hexagonal GeO2 (space group P6222, hexagonal), lattice parameters set to TiO2 values by r2SCAN+D3(BJ) (remark: without LO-TO splitting) → highest optical phonon frequency at Γ 860 cm-1 [experiment: unstrained GeO2 (rutile, P42/mnm): highest zone-centre phonon = 870 cm⁻¹ (single crystal, nonpolarized backscattering Raman)]
RbScSiO4 (space group P63) by MACE-MPA-0 (machine-learned potential) (remark: without LO-TO splitting) → highest optical phonon frequency at Γ 1010 cm-1
hexagonal Ca2STe (space group P-6m2, hexagonal) by optB88-vdW (remark: without LO-TO splitting) → highest optical phonon frequency at Γ 242 cm-1
h-MgO (space group P63/mmc), +2.25% uniaxial strain along [0001], other dimensions held by DFT (PBE) (remark: without LO-TO splitting) → highest optical phonon frequency at Γ 498 cm-1 [experiment: unstrained MgO (rocksalt, Fm-3m): highest zone-centre phonon = 401 cm⁻¹ (powder, IR absorption)]
rhombohedral AlGaP2 (space group R3m, rhombohedral), strained +1.2% in shear between [0001] and [1-100] by DFT (PBEsol) (remark: without LO-TO splitting) → highest optical phonon frequency at Γ 457 cm-1
δ-HfN, -1% [001] uniaxial strain by DFT (PBE) (remark: without LO-TO splitting) → highest optical phonon frequency at Γ 516 cm-1
orthorhombic Pb2Cd2AgAu (space group F222, orthorhombic) by SevenNet-l3i5 (machine-learned potential) (remark: doubtful: it relaxed to a cell whose proportions differ from the given one's by over 8%; without LO-TO splitting) → highest optical phonon frequency at Γ 150 cm-1
cuprite Cu2O, under biaxial strain of +2.4% in the (111) plane, other dimensions fixed by optB88-vdW (remark: without LO-TO splitting) → highest optical phonon frequency at Γ 570 cm-1 [experiment: unstrained Cu2O (Pn-3m): highest zone-centre phonon = 79 meV, or 637 cm⁻¹ (Γ4- (Γ15-) mode)]
rhombohedral Hg5Cd2Se7 (space group R3m, rhombohedral) by Stillinger-Weber (force field) (remark: without LO-TO splitting) → highest optical phonon frequency at Γ 248 cm-1
tetragonal LaSiGeTaO8 (space group I-4m2, tetragonal) by SevenNet-0 (machine-learned potential) (remark: without LO-TO splitting) → highest optical phonon frequency at Γ 842 cm-1
monoclinic Ru2GeSi (space group P21, monoclinic), ε_biax = +1.5% in the (001) plane by PET-OMat-S (machine-learned potential) (remark: without LO-TO splitting) → highest optical phonon frequency at Γ 404 cm-1
tetragonal Pd3Co3FeMn (space group P4mm, tetragonal) by PET-OMat-S (machine-learned potential) (remark: without LO-TO splitting) → highest optical phonon frequency at Γ 248 cm-1